Task: estimate the DFT-PBEsol result for a two-dimensional structure of WVSe4.
Answer: density of states within about 0.2 eV of the Fermi energy 0.482 states/eV per atom, DOS spin polarization near E_F -13.20 % and highest spin magnetic moment among all atomic sites 0.602 μ_B

Task: estimate the DFT (LDA) result for chromium nitride (CrN) (P-6m2, No. 187) (at the lattice parameters of WN).
Answer: magnetization M 0.1 Bohr magnetons per atom

Task: estimate the DFT-PBE result for Ca2BiTaO6 (P21/c, No. 14) (remark: doubtful: it includes the strain energy of another functional's geometry).
Answer: E_form -2.4 eV atom⁻¹

Q: What does DFT (LDA) give for MgGeO2 (P4mm, No. 99)?
A: The average volume per atom is 13 Å³/atom.

Q: What does GLLB-SC give for copper antimony disulfide (CuSbS2) (Pnma, No. 62) (strained +5.4% in shear between [100] and [001])?
A: The calculated VBM–CBM gap is 1.5 eV.
When CuSbS2 (Pnma) is measured, the optical gap is 1.4 eV (taken as an indirect edge, at an unstated temperature, by diffuse reflectance, on a powder).

Task: estimate the DFT-PBE result for K4HgCS (R3m) (-2% biaxial strain in the (0001) plane).
Answer: average volume per atom 30 Å³/atom

Task: estimate the DFT (LDA) result for As8Te9 (R-3m).
Answer: average volume per atom 26 Å³/atom

Task: estimate the DFT-PBEsol result for magnesium titanate (MgTiO3) (R-3c, No. 167) (remark: doubtful).
Answer: m_e* 0.86 m0

Task: estimate the DFT-PBE result for LaB3O6 (C2).
Answer: wavenumber of the lowest-lying optical phonon at the Brillouin zone centre (negative if imaginary) 79.77 1/cm

Q: What does MACE-MPA-0 (machine-learned potential) give for NaCl-type sodium iodide ([111] axis strained uniaxially by -3%)?
A: The E_strained − E_unstrained is 1.681 meV atom⁻¹ and the longitudinal stress in uniaxial tension (+) or compression (−) is -0.498 GPa.

Q: What does vdW-DF-cx give for cesium nickel chloride (CsNiCl3) (P63/mmc, No. 194)?
A: The E_form is -1.5 eV atom⁻¹.

Q: What does DFT (r2SCAN) give for Ti2CN (P-6m2)?
A: The calculated VBM–CBM gap is 0.0 eV.

Task: estimate the DFT-PBEsol result for ZrMoPt4Si6 (Pm, No. 6).
Answer: density of states within about 0.4 eV of the Fermi energy 0.282 states/eV per atom

Q: What does PW91 give for SnSi2 (I4/mmm, No. 139) (under 3 GPa) (remark: doubtful: it includes the strain energy of another functional's geometry)?
A: The enthalpy with the Imma phase taken as zero is 206.6 meV atom⁻¹.

Task: estimate the DFT (r2SCAN) result for TaV2MoCN3 (P3m1, No. 156) (-2.4% (0001) biaxial strain).
Answer: density of states at the Fermi level 0.270 states/eV per atom, E_strained − E_unstrained 25.87 meV atom⁻¹ and mean biaxial stress (tension positive) -18.63 GPa

Q: What does DFT-PBEsol give for strontium gallium tantalate (Sr2GaTaO6) (I4/m, No. 87)?
A: The static dielectric constant ε_0 is 27.
As measured, Sr(Ga0.5Ta0.5)O3 (alloy, cubic) has a static permittivity of 26.9.

Q: What does DFT-PBEsol give for ZrTi3O8 (C222, No. 21)?
A: The maximum first-shell O–neighbour separation r_max is 2.111 Å.

Q: What does PW91 give for Nb2WMo2 (C2/m, No. 12)?
A: The density of states within about 0.2 eV of the Fermi energy is 0.538 states/eV per atom.

Task: estimate the CHGNet 0.3.0 (machine-learned potential) result for TiTa (Cmmm, No. 65) ([100] axis strained uniaxially by -1.2%) (remark: without LO-TO splitting).
Answer: top zone-centre optical mode 148 1/cm

Q: What does DFT-PBE give for MnAs2FeO6 (R3m, No. 160)?
A: The calculated VBM–CBM gap is 0.0 eV.

Task: estimate the DFT (r2SCAN) result for T-lanthanum cuprate (I4/mmm, No. 139).
Answer: density of states within about 0.2 eV of the Fermi energy 0.155 states/eV per atom

Q: What does DFT (r2SCAN) give for Be2Pd3 (Fmmm)?
A: The E_form is -0.6 eV atom⁻¹.

Q: What does DFT-PBE give for Cd2HgS3 (Imm2) (-1.5% biaxial strain in the (001) plane)?
A: The E_strained − E_unstrained is 1.635 meV atom⁻¹ and the mean biaxial stress (tension positive) is -0.664 GPa.

Q: What does GFN1-xTB (tight binding) give for Pt7Rh (P4/mmm)?
A: The shear modulus (VRH average) is 24.89 GPa, the polycrystalline Young's modulus (Hill) is 71.31 GPa and the polycrystalline Poisson's ratio ν (Hill average) is 0.432.

Task: estimate the DFT (r2SCAN) result for W2SiGe3 (Amm2, No. 38).
Answer: density of states within about 0.2 eV of the Fermi energy 0.183 states/eV per atom

Q: What does DFT-PBE give for PtAg2NiSi4 (Pm, No. 6) (at the lattice parameters of PtPd2NiSi4)?
A: The mean distance to the closest neighbouring atom is 2.387 Å and the average distance from the Ag site to its 10 nearest neighbors is 2.694 Å.

Task: estimate the SevenNet-0 (machine-learned potential) result for SiC (Pmm2) (+3% biaxial strain in the (100) plane) (remark: doubtful: it relaxed to a cell whose proportions differ from the given one's by over 8%).
Answer: average volume per atom 11 Å³/atom
Measurements on unstrained SiC (R3m) find a volume of 10.35 Å³/atom (diffraction).

Task: estimate the DFT (r2SCAN) result for Ti3C2Ge (P63/mmc) (+1.5% biaxial strain in the (0001) plane).
Answer: density of states within about 0.4 eV of the Fermi energy 0.311 states/eV per atom, E_strained − E_unstrained 7.060 meV atom⁻¹ and mean biaxial stress (tension positive) 6.056 GPa

Task: estimate the DFT-PBE result for YW6P4Cl4 (P-1, No. 2) (under uniaxial strain of -2.4% in the [010] direction, other dimensions fixed).
Answer: mean distance to the closest neighbouring atom 2.470 Å, minimum first-shell coordination distance d_min of W 2.427 Å and maximum first-shell W–neighbour separation r_max 3.019 Å

Task: estimate the DFT (r2SCAN) result for C1b MnPtSb.
Answer: bulk modulus K 119 GPa

Task: estimate the SevenNet-l3i5+D3(BJ) (machine-learned potential) result for marcasite-type ruthenium diarsenide (Pnnm, No. 58) (+3% (001) biaxial strain).
Answer: average volume per atom 17 Å³/atom
In the lab, unstrained RuAs2 (Pnnm) shows a volume of 16.61 Å³/atom (diffraction).

Task: estimate the DFT (r2SCAN) result for InAl3N4 (P3m1, No. 156) (remark: doubtful: it includes the strain energy of another functional's geometry).
Answer: E_form -1.2 eV atom⁻¹